1. Y2Mn2O7 (space group Fd-3m): r²SCAN+U volume 11.1 Å3/atom [experimental value: volume 11.06 Å³/atom (298 K, diffraction)]
2. Mg3Ge2Te2 (space group P-3m1): r²SCAN+rVV10 volume 26.9 Å3/atom
3. Zr2GeAsS4 (space group P-3m1), NSP calculation: HSE06 volume 25.9 Å3/atom
4. Nb4Rh17Te4 (space group Amm2): r2SCAN volume 17.2 Å3/atom
5. Ba2FeWO8 (space group I-4): r2SCAN volume 16.3 Å3/atom
6. pyrochlore Sm2Ti2O7: r2SCAN volume 12.2 Å3/atom
7. Hf4ON (space group P21/c): r2SCAN volume 15.3 Å3/atom
8. Cs4SrHgF8 (space group P4/mbm): r2SCAN volume 23.1 Å3/atom
9. MgMn2Si4O12 (space group P-1): r²SCAN+U+rVV10 volume 11.8 Å3/atom
10. Rb4Nb12O19 (space group I4/mmm): r2SCAN volume 13.8 Å3/atom
11. SrMg7Zn16N16 (space group P-3m1): r²SCANh volume 11.2 Å3/atom
12. In3Se4S (space group Cm): r²SCAN+rVV10 volume 27.0 Å3/atom
13. KGd(CO3)2 (space group R-3): r2SCAN volume 14.4 Å3/atom
14. Mo2ZnN (space group P63/mmc): PBEsol volume 12.3 Å3/atom
15. wolframite-type NiMoO4 (space group P2/c): r²SCAN+U volume 10.6 Å3/atom
16. Ti4Mo3Co (space group R-3m): r2SCAN volume 15.0 Å3/atom